According to r2SCAN, a Zn substitutional on Co in trigonal CoCuSn2 (space group P-3m1) (Zn doping level: 11.1%) has a lattice constant a of 4.034 Å, a lattice constant c of 5.065 Å, a mean distance from the doped site to its 8 nearest neighbours of 2.696 Å and a change in volume per atom of 1.382 %.
At the r2SCAN level, a sheet of monoclinic Mo2Te3S (space group Cm) (1-layer slab) (remark: doubtful) shows an electron affinity of 3.63 eV.
At the LDA level, a (0001)-oriented surface of hcp Ru (space group P63/mmc) (film 4.3 angstroms in thickness) shows a surface energy of 3.11 J/m2.
According to r2SCAN, a neutral Ag monovacancy (next to 9 Ag and 3 In) in trigonal Ag3In (space group P-3m1) (36-atom supercell) (remark: doubtful) has a density of states within about 0.4 eV of the Fermi level of 0.281 states/eV per atom.
According to PBEsol, a (001) film of Ag2In5 (slab thickness ca. 7 Å, Miller indices {210} in the underlying cubic lattice, Sn substitution at the outermost In positions) has a mean distance to the nearest neighbour of 2.929 Å, a height between the outermost atoms of 5.413 Å and a distance from a replaced site to the nearest atom of the rest of the film of 2.953 Å.
According to PBEsol, a (100)-oriented surface of tetragonal YTiGe (space group P4/nmm) (film 8.0 angstroms in thickness) has a mean distance to the nearest neighbour of 2.729 Å, a distance between the film's outermost nuclei of 6.035 Å and a shortest distance between two atoms of 2.616 Å.
At the PBEsol level, rhombohedral YLuZn17 (space group R3m) shows a density of states within about 0.4 eV of the Fermi level of 0.237 states/eV per atom and an energy of mixing from Y2Zn17 and Lu2Zn17 in the R-3m structure of 0.204 meV/atom.
At the HSE06 level, a Si substitutional on P (next to 1 B) in rhombohedral Al3B2P2As3 (space group R3m) (1 out of 6) (remark: doubtful) shows a net spin moment of the cell of 0.000 μB and a largest spin moment on one atom of 0.000 μB.
At the PBEsol level, neutral Sr on the Ba site in cubic BaSrZrNbO6 (space group F-43m) (40-atom supercell) (remark: doubtful) shows a density of states within about 0.4 eV of the Fermi level of 0.195 states/eV per atom.
According to r2SCAN+D4, a (11-20)-oriented surface of w-AlN (film 6.3 angstroms in thickness) has a calculated band gap of 3.39 eV. Experiment gives bulk AlN (P63mc) a band gap of 6.02 eV.
According to HSE06, a (0001)-oriented surface of β-Ge3N4 (film 6.2 angstroms in thickness) has an ionization energy of 7.05 eV.
At the PBEsol level, a (100)-oriented surface of tetragonal Ca2Au2Pb (space group P4/mbm) (film 7.9 angstroms in thickness) shows a surface energy of 0.90 J/m2.
According to PBE+D3(BJ), LaYGeI2 (space group R3m) has a volume of 34.0 Å³/atom.
According to PET-OMAD-S (machine-learned potential), the (110) surface of AgCu (space group P4/nmm) (7.9 Å film) has a surface energy of 1.34 J/m2.
According to r2SCAN, GaAlO3 (space group Cm) has a calculated widest gap near the Fermi level of 3.912 eV and a calculated gap between filled and empty levels of 3.912 eV. In experiments on GaAlO3 (alloy, R-3c), the band gap is 6.45 eV (film, XPS energy-loss onset).
At the r2SCAN+D3(BJ) level, a sheet of trigonal MoSSe (space group P-3m1) (5-layer slab) (remark: doubtful) shows an electron affinity of 4.58 eV.
At the vdW-DF-C09 level, orthorhombic Pd3RuPt2Si3 (space group Amm2) (remark: doubtful: it includes the strain energy of another functional's geometry) shows an energy of formation of -0.63 eV/atom.
According to PBE, Co (space group Fm-3m) has a net moment of 1.61 μB/atom. When it is measured, the saturation moment per atom is 1.7 μB (fcc, bulk phase value).
According to HSE06@PBE, cubic Li6ZnCl8 (space group Fm-3m) has a calculated widest gap near the Fermi level of 5.890 eV and a calculated gap between filled and empty levels of 5.890 eV.
According to HSE06@PBE, a sheet of 2H-WS2 (space group P63/mmc) (3 layers) has a calculated band gap of 1.78 eV. Measurements on WS2 (2H, P63/mmc) find an optical gap of 1.99 eV (monolayer, film, photoluminescence).
At the LDA level, rhombohedral GeSb2Te4 (space group R3m) shows a volume of 29.8 Å³/atom.
At the r2SCAN+D3(BJ) level, monoclinic SnPtS4 (space group C2/m) shows an energy of formation of -0.55 eV/atom.
According to MEAM (force field), a (11-20)-oriented surface of hcp Rh (film 5.5 angstroms in thickness) has a surface energy of 2.89 J/m2.
According to AM05, a Sn substitutional on Ga in luzonite-type InGa3As4 (1 out of 12) (remark: doubtful: it includes the strain energy of another functional's geometry) has a substitution energy of 1.20 eV.
According to r2SCAN, hexagonal Mg4AsBr4Cl (space group P-6) has a volume of 27.6 Å³/atom.
According to PBEsol, tetragonal Cd3Hg2Se5 (space group I-4m2) has an energy of formation of -0.41 eV/atom.
At the r2SCAN level, a (111)-oriented surface of L12 CeAl3 (film 19.9 angstroms in thickness) shows a surface energy of 1.22 J/m2.
According to HSE06@PBE, a sheet of CdHgBr4 (space group C2/m) (1 layer) has a calculated smallest direct gap of 3.313 eV.
According to PBE, a (10-10) film of TiS (thickness ≈ 8 Å, O substituted for the outermost S) has a mean distance to the nearest neighbour of 2.298 Å, a height between the outermost atoms of 6.461 Å and a distance from a replaced site to the nearest atom of the rest of the film of 2.159 Å.
According to PBE+D3(BJ), a sheet of monoclinic WMoS4 (space group Cm) (1-layer slab) has an electron affinity of 4.03 eV.
At the PW91 level, a neutral Cd vacancy (site 1 of 2) in Cd4Te3Se (space group R3m) (under -3% of biaxial strain in the (111) plane, 32-atom cell, from the pure elements) (remark: doubtful: it includes the strain energy of another functional's geometry) shows a defect formation energy of 0.99 eV.
According to optB88-vdW, MnPS3 (space group C2/m) (remark: not the ground state) has a largest spin moment on one atom of 4.427 μB. Experiment gives it an ordered moment of 4.43 μB (monoclinic layered, antiferromagnetic, for Mn, neutron powder diffraction).